Simulation summary

FeGa (R-3m), Bi substituting for Ga (site 1 of 3), 1 in 13 | r2SCAN meta-GGA | lattice constant a: 12.57 angstrom | unit-cell edge length c: 7.797 angstrom | avg. dopant–NN distance (12 neighbors): 2.664 angstrom | volume change per atom: 2.840 %
Zr₆CuTe₂ (P31m, No. 157), Se(Te) defect, on 1 of 12 sublattice sites | r2SCAN meta-GGA | lattice constant a: 7.639 angstrom | unit-cell edge length c: 3.807 angstrom | avg. dopant–NN distance (9 neighbors): 2.928 angstrom | volume change per atom: -0.693 %
ordered Hf₀.₅Ti₂.₅NbN₄ (I4/mmm, No. 139), vanadium substitutional on Ti (site 1 of 2), on 1 of 10 sublattice sites | DFT (PBEsol) | lattice constant a: 6.066 angstrom | unit-cell edge length c: 8.579 angstrom | avg. dopant–NN distance (6 neighbors): 2.140 angstrom | volume change per atom: -0.468 %
NbMoS₃Se (Pm, No. 6) | r2SCAN+D3(BJ) | lattice constant a: 5.704 angstrom | unit-cell edge length b: 3.294 angstrom | unit-cell edge length c: 6.392 angstrom | ρ_calc: 5.279 g/cm³ | average nearest-neighbour interatomic distance: 2.440 angstrom | angle between the a and c axes of the conventional cell: 107.6 °
ilmenite-type magnesium metagermanate, Co(Mg) defect, on 1 of 8 sublattice sites | r2SCAN meta-GGA | lattice constant a: 4.945 angstrom | unit-cell edge length c: 13.76 angstrom | avg. dopant–NN distance (6 neighbors): 2.117 angstrom | volume change per atom: 0.173 %
TaCo₂Al (Fm3̄m, No. 225), Mn(Ta) defect, on 1 of 8 sublattice sites | r2SCAN meta-GGA | lattice constant a: 5.896 angstrom | avg. dopant–NN distance (8 neighbors): 2.558 angstrom | volume change per atom: -1.260 %
Ga3Al2As5 (Cm) | r2SCAN meta-GGA | lattice constant a: 6.944 angstrom | unit-cell edge length b: 20.05 angstrom | unit-cell edge length c: 4.010 angstrom
In₆AsSb₅ (P1, No. 1) | r2SCAN meta-GGA | lattice constant a: 4.580 angstrom | unit-cell edge length b: 9.175 angstrom | unit-cell edge length c: 10.27 angstrom
AuAg₇ (Fm3̄m, No. 225), Pt(Ag) defect (next to 12 Ag), on 1 of 28 sublattice sites | r2SCAN meta-GGA | lattice constant a: 8.196 angstrom | avg. dopant–NN distance (12 neighbors): 2.880 angstrom | volume change per atom: -0.560 %
ZrTi₄Pt₃Si₈ (Pm, No. 6) | r2SCAN meta-GGA | lattice constant a: 7.189 angstrom | unit-cell edge length b: 3.657 angstrom | unit-cell edge length c: 9.439 angstrom
α′-Ag₃In (Pm3̄m, No. 221) | r2SCAN meta-GGA | lattice constant a: 4.186 angstrom; vs experiment: a = 4.144 Å (diffraction)
lead diselenide (PbSe₂) (I4/mcm, No. 140), N(Se) defect, on 1 of 16 sublattice sites | r2SCAN meta-GGA | lattice constant a: 6.372 angstrom | unit-cell edge length c: 7.796 angstrom | average distance from the impurity site to its closest neighbour: 1.901 angstrom | volume change per atom: -3.360 %
Mg₃Cu₂Zn₂P₄ (P3̄m1, No. 164) | r2SCAN meta-GGA | lattice constant a: 3.910 angstrom | unit-cell edge length c: 13.52 angstrom
NbTi2Si3C6 (P3m1), In substituting for Ti (site 1 of 2), 1 in 6 | r2SCAN meta-GGA | lattice constant a: 3.211 angstrom | unit-cell edge length c: 16.24 angstrom | avg. dopant–NN distance (4 neighbors): 2.221 angstrom | volume change per atom: 1.310 %
Sr2Pd3ZnSi4 (P-4m2), As substituting for Si (site 2 of 3), 12.5% As | r2SCAN meta-GGA | lattice constant a: 4.309 angstrom | unit-cell edge length c: 10.13 angstrom | avg. dopant–NN distance (4 neighbors): 2.550 angstrom | volume change per atom: 1.361 %
cobalt carbodiimide (CoCN₂) (P6₃/mmc, No. 194) | r2SCAN meta-GGA | lattice constant a: 2.988 angstrom | unit-cell edge length c: 9.147 angstrom
In3PSb2 (P3m1) | r2SCAN meta-GGA | lattice constant a: 4.483 angstrom | unit-cell edge length c: 22.05 angstrom
Hf₂Mn₃Fe, (101̄0)-cut slab, thickness: approx. 12 Å, indexing: ordered cell | DFT (PBEsol) | lattice constant a: 4.801 angstrom | unit-cell edge length b: 8.091 angstrom | average nearest-neighbour interatomic distance: 2.516 angstrom | z_max − z_min of the atomic positions: 11.24 angstrom
α-strontium cyanamide, As(N) defect (site 1 of 2), on 1 of 16 sublattice sites | HSE06 hybrid DFT | lattice constant a: 12.90 angstrom | unit-cell edge length b: 4.021 angstrom | unit-cell edge length c: 5.405 angstrom | average distance from the impurity site to its closest neighbour: 1.775 angstrom | volume change per atom: 4.508 %
calcium orthostannate (Ca₂SnO₄) (Pbam, No. 55), Zn(Sn) defect, on 1 of 4 sublattice sites | r2SCAN meta-GGA | lattice constant a: 5.768 angstrom | unit-cell edge length b: 9.559 angstrom | unit-cell edge length c: 3.275 angstrom | avg. dopant–NN distance (6 neighbors): 2.105 angstrom | volume change per atom: -0.952 %
CuBr2 (C2/m) | rev-vdW-DF2 | lattice constant a: 7.191 angstrom | unit-cell edge length b: 3.484 angstrom | unit-cell edge length c: 6.768 angstrom | ρ_calc: 5.010 g/cm³ | average nearest-neighbour interatomic distance: 2.422 angstrom | angle between the a and c axes of the conventional cell: 119.2 °; vs experiment: a = 7.2, b = 3.5, c = 7 Å (monoclinic layered, quasi-1D chains, 298 K, powder XRD, on the paper's own axes), density = 4.77 g/cm³ (monoclinic)
Y₈GeP₃Te₄ (R3̄m, No. 166) | r2SCAN meta-GGA | lattice constant a: 8.315 angstrom | unit-cell edge length c: 21.14 angstrom
orthorhombic zinc silicon nitride (Pna2₁, No. 33), Nb(Si) defect, on 1 of 8 sublattice sites | HSE06 hybrid DFT | lattice constant a: 5.341 angstrom | unit-cell edge length b: 6.291 angstrom | unit-cell edge length c: 5.069 angstrom | avg. dopant–NN distance (4 neighbors): 1.983 angstrom | volume change per atom: 3.385 %
Ba2Pt (R-3m) | r2SCAN meta-GGA | lattice constant a: 4.591 angstrom | unit-cell edge length c: 22.67 angstrom | ρ_calc: 5.657 g/cm³ | average nearest-neighbour interatomic distance: 3.134 angstrom | shortest interatomic contact: 3.134 angstrom
cubic magnesium hexafluorozirconate, Hf(Zr) defect, on 1 of 4 sublattice sites | r2SCAN meta-GGA | lattice constant a: 7.973 angstrom | avg. dopant–NN distance (6 neighbors): 2.001 angstrom | volume change per atom: -0.254 %
Y8S7 (I4/mmm), Zr substituting for Y (6-fold site), 1 in 16 | r2SCAN meta-GGA | lattice constant a: 7.751 angstrom | unit-cell edge length c: 10.96 angstrom | avg. dopant–NN distance (6 neighbors): 2.709 angstrom | volume change per atom: -1.252 %
HfTi5N4O6 (Cm), Ge substituting for Ti (site 2 of 5), 1 in 15 | HSE06 hybrid DFT | lattice constant a: 9.955 angstrom | unit-cell edge length b: 3.814 angstrom | unit-cell edge length c: 9.917 angstrom | avg. dopant–NN distance (6 neighbors): 2.050 angstrom | volume change per atom: 0.001 %
ordered In₀.₈Al₀.₂As₀.₂Sb₀.₈ (P1, No. 1), Ga(In) defect (site 4 of 4), on 1 of 12 sublattice sites | r2SCAN meta-GGA | lattice constant a: 4.495 angstrom | unit-cell edge length b: 6.349 angstrom | unit-cell edge length c: 11.87 angstrom | avg. dopant–NN distance (4 neighbors): 2.666 angstrom | volume change per atom: -1.315 %
Cu2CrGaO4 (C2/m), Co substituting for Cu, 1 in 8 | r2SCAN meta-GGA | lattice constant a: 5.115 angstrom | unit-cell edge length b: 2.975 angstrom | unit-cell edge length c: 11.44 angstrom | avg. dopant–NN distance (2 neighbors): 1.851 angstrom | volume change per atom: 0.183 %
GaAl7N4P4 (Cm) | r2SCAN meta-GGA | lattice constant a: 5.999 angstrom | unit-cell edge length b: 3.463 angstrom | unit-cell edge length c: 23.25 angstrom
ordered Sn₀.₅Ge₀.₂₅Si₀.₂₅ (Pm, No. 6) | r2SCAN meta-GGA | lattice constant a: 7.436 angstrom | unit-cell edge length b: 4.291 angstrom | unit-cell edge length c: 10.52 angstrom
Y3Co3In (Cmcm), Ga substituting for In, 1 in 6 | r2SCAN meta-GGA | lattice constant a: 4.301 angstrom | unit-cell edge length b: 10.11 angstrom | unit-cell edge length c: 13.01 angstrom | avg. dopant–NN distance (4 neighbors): 2.451 angstrom | volume change per atom: -0.667 %